We ran optB86b-vdW on Cu2In2SnSb (R3m) and found that its cell volume per atom is 22.0 Å³ per atom. When Sr3Ni2O5 (Immm) is calculated with GGA-PBEsol, the cell volume per atom is 13.4 Å³ per atom. We ran rVV10 on Sn2Re2S3Te5 (P3m1) and found that its cell volume per atom is 26.1 Å³ per atom. We ran rVV10 on Ta2MoGe2Si4 (C2) (at 6 GPa) and found that its cell volume per atom is 14.7 Å³ per atom. When CdAl2SnO6 (P-3m1) (-2% (0001) biaxial strain) is calculated with r2SCAN+D3(BJ), the cell volume per atom is 11.5 Å³ per atom. We ran GGA-PBEsol on baddeleyite-type TaNO (at 20 GPa) and found that its cell volume per atom is 9.9 Å³ per atom. Measurements on TaNO (P21/c) at ambient pressure find a volume of 10.66 Å³/atom (diffraction). When YSc2Pd3 (P4/mmm) is calculated with GGA-PBEsol, the cell volume per atom is 18.5 Å³ per atom. When IrSF (P3m1) is calculated with DFT-LDA, the cell volume per atom is 14.4 Å³ per atom. When Gd3Si7 (Cmmm) is calculated with HSEsol, the cell volume per atom is 18.7 Å³ per atom. When C6H4S4 (P-1) (at 4.5 GPa) is calculated with HSE06+D3, the cell volume per atom is 11.8 Å³ per atom. When C6H4S4 (P-1) at ambient pressure is measured, the volume is 14.46 Å³/atom (100 K, diffraction). We ran PBEsol+D3(BJ) on cubic perovskite RbCdF3 and found that its cell volume per atom is 16.7 Å³ per atom. We ran r²SCAN on ordered Sn0.375Ge0.25Si0.375 (P3m1) (at 2 GPa) and found that its cell volume per atom is 25.2 Å³ per atom. When Ca2NF (Fd-3m) is calculated with GGA-PBEsol, the cell volume per atom is 15.1 Å³ per atom. We ran PET-OMat-S (machine-learned potential) on Ti3VAl2N2 (P-3m1) and found that its cell volume per atom is 12.9 Å³ per atom. When ordered NbGa0.5Al1.5 (R-3m) is calculated with HSE, the cell volume per atom is 15.5 Å³ per atom. We ran GGA-PBEsol on Pb3MoO6 (C2/m) (-2% (001) biaxial strain) and found that its cell volume per atom is 14.9 Å³ per atom.